| Formula | Symmetry | System | Functional | Remark | Highest zone-center phonon frequency [cm⁻¹] | experiment |
|---|---|---|---|---|---|---|
| HfS6Ti2 | P-31m, #162 | -1.5% equibiaxial strain in (0001), other strain components zero | vdW-DF-cx | without LO-TO splitting | 362 | - |
| InGaO3 | R3c | - | PBEsol | without LO-TO splitting | 632 | - |
| BeCdO2 | I-42d, #122 | pressure: 3 GPa | r2SCAN | without LO-TO splitting | 706 | - |
| chalcopyrite ZnSnAs2 | I-42d | - | PET-MAD-S 1.6 (machine-learned potential) | without LO-TO splitting | 236 | - |
| CGe2Si4Sn | Cm, #8 | biaxially strained by -1.5% in the (001) plane | PET-OMat-S (machine-learned potential) | without LO-TO splitting | 705 | - |
| A15 AuTa3 | - | - | PBEsol | without LO-TO splitting | 209 | - |
| IrSi2 | I4/mcm, #140 | - | PET-OMat-S (machine-learned potential) | without LO-TO splitting | 445 | - |
| Bi4Sc7Zr | I-42m, #121 | - | r2SCAN | without LO-TO splitting | 265 | - |
| AlCo7 | Fm-3m, #225 | uniaxial strain ∥ [001]: +1.5%, transverse dimensions constant | MEAM (force field) | without LO-TO splitting | 300 | - |
| AgPbAlTe3 | Cm | on the lattice of AgCdAlTe3 | r2SCAN | without LO-TO splitting | 360 | - |
| La2Ga3C | Imm2 | - | PBEsol | without LO-TO splitting | 505 | - |
| Ir2MoTi3 | Cmmm, #65 | - | MACE-MPA-0 (machine-learned potential) | without LO-TO splitting | 241 | - |
| Cu2GeS2Te | Imm2 | -1% uniaxial strain along [010] | PBEsol | without LO-TO splitting | 368 | - |
| Ta5Ge | Cmmm | - | PET-OMAD-S (machine-learned potential) | without LO-TO splitting | 203 | - |
| Cu2NiSn2 | P-6m2, #187 | [1-100]–[0001] shear strain: +3.6% | MACE-MPA-0 (machine-learned potential) | without LO-TO splitting | 221 | - |
| InTi3 | I4/mmm, #139 | uniaxial strain ε = -1% along [001] | LDA | without LO-TO splitting | 266 | - |
| BiO4Ta | Cm, #8 | - | r2SCAN | without LO-TO splitting | 756 | - |
| Ta2CO | P4/mmm | - | rev-vdW-DF2 | without LO-TO splitting | 524 | - |
| Si4TiWZr2 | Pm, #6 | - | MACE-MPA-0 (machine-learned potential) | without LO-TO splitting | 381 | - |
| La6MoO12 | R-3, #148 | biaxially strained by -0.75% in the (10-10) plane | PBEsol | without LO-TO splitting | 718 | - |
| cubic AsGa | - | [001]–[110] shear strain: +6.75% | PBEsol+D3 | without LO-TO splitting | 279 | unstrained AsGa (F-43m): highest zone-centre phonon 269 cm⁻¹ (far-infrared ellipsometry) |
| MnPd5 | Cmmm, #65 | - | PET-OMat-S (machine-learned potential) | without LO-TO splitting | 205 | - |
| ZnSnSb2 | I-42d | -1% uniaxial strain along [110] | PBEsol | without LO-TO splitting | 203 | - |
| InSbSn | F-43m, #216 | - | PET-OMat-S (machine-learned potential) | without LO-TO splitting | 89 | - |